{"formula": "RuAl₅Cu₂", "sg": "P6̄m2, hexagonal", "xc": "PET-OMat-S (machine-learned potential)", "remark": "without LO-TO splitting", "highest-frequency Γ mode without LO–TO splitting [cm-1]": 297}
{"formula": "C₄H₆O₂", "sg": "Fdd2, orthorhombic", "xc": "optPBE-vdW", "electron effective mass m* [m₀]": 1.63}
{"formula": "ZnSe", "sg": "P42/mnm", "case": "-1.5% biaxial strain in the (100) plane", "xc": "LDA", "directional harmonic mean hole mass ⟨1/mh*⟩⁻¹ [m₀]": 0.348, "experiment": "unstrained ZnSe (zincblende, F-43m): hole mass = 0.6 m_e (300 K)"}
{"formula": "CH₃N₃O₂S", "sg": "P1̄, triclinic", "case": "uniaxial strain ∥ [001]: +2%", "xc": "rVV10", "volume per atom [A^3/atom]": 11.2, "experiment": "unstrained CH3N3O2S (P-1): volume = 11.45 Å³/atom (120 K, diffraction)"}
{"formula": "C₁₂H₁₂N₂Te₂", "sg": "P1̄, triclinic", "case": "under 3 GPa", "xc": "HSE06+D3", "electron effective mass m* [m₀]": 0.82}
{"formula": "C₄N₅S₃", "sg": "P1̄, triclinic", "case": "under 3 GPa", "xc": "r2SCAN+D3(BJ)", "volume per atom [A^3/atom]": 12.0, "experiment": "C4N5S3 (P-1) at ambient pressure: volume = 13.91 Å³/atom (293 K, diffraction)"}
{"formula": "Ca₃OTe₂", "sg": "P3̄m1, trigonal", "xc": "M06-SX", "computed band gap [eV]": 2.00}
{"formula": "LaPdSi₂", "sg": "Cmcm, orthorhombic", "xc": "r2SCAN+SOC", "density of states within about 0.2 eV of the Fermi energy [states/eV per atom]": 0.362}